Within r2SCAN+U, Cu3MgSi4O12 (P21) is found to have a volume of 11 Å³ per atom.

orthorhombic MgCN<sub>2</sub>HF (#62) was studied in a learned potential, on a structure that the potential relaxed and DFT didn't, where its volume by a learned potential, on a structure that it relaxed and DFT didn't equals 10.89 Å³ per atom, its formation energy by a learned potential, on a structure that it relaxed and DFT didn't equals -1.159 eV per atom and its energy above rivals by a learned potential, on a structure that it relaxed and DFT didn't equals 114 meV per atom.

The (112) surface of tetragonal Mn<sub>4</sub>Rh<sub>2</sub>IrGa (#119) was studied in r²SCAN, where its work function equals 4.3 eV.

petzite (Ag₃AuTe₂) was studied in HSE06 with spin-orbit coupling, where its computed band gap equals 0.5 eV. Experiment gives it a band gap of 0.58 eV (cubic petzite, powder, 300 K, UV-Vis-NIR diffuse reflectance).

Within r2SCAN+rVV10, orthorhombic MgMnTa<sub>2</sub>Se<sub>6</sub> (#44) (remark: the magnetic order is undecided) is found to have a net moment of 0.1 μB per atom.

monoclinic MgGaAt<sub>5</sub> (#11) was studied in r2SCAN+rVV10, where its volume equals 41 Å³ per atom.

Within r2SCAN+DMFT at 600 K with a fixed double counting, paramagnetic, trigonal HfTa<sub>2</sub>Co<sub>9</sub> (#164) (double counting: fixed, bands: r2scan, kelvin: 600) is found to have a paramagnet's gap by DMFT of 0.0 eV, a mass enhancement by DMFT of 1.41, a paramagnet's largest lasting local moment along one axis by DMFT of 0.17 μB and a largest instantaneous local moment along one axis by DMFT of 1.41 μB.

Within r²SCAN, trigonal CuGe<sub>3</sub> (#164) is found to have an energy of formation of 0.0 eV per atom.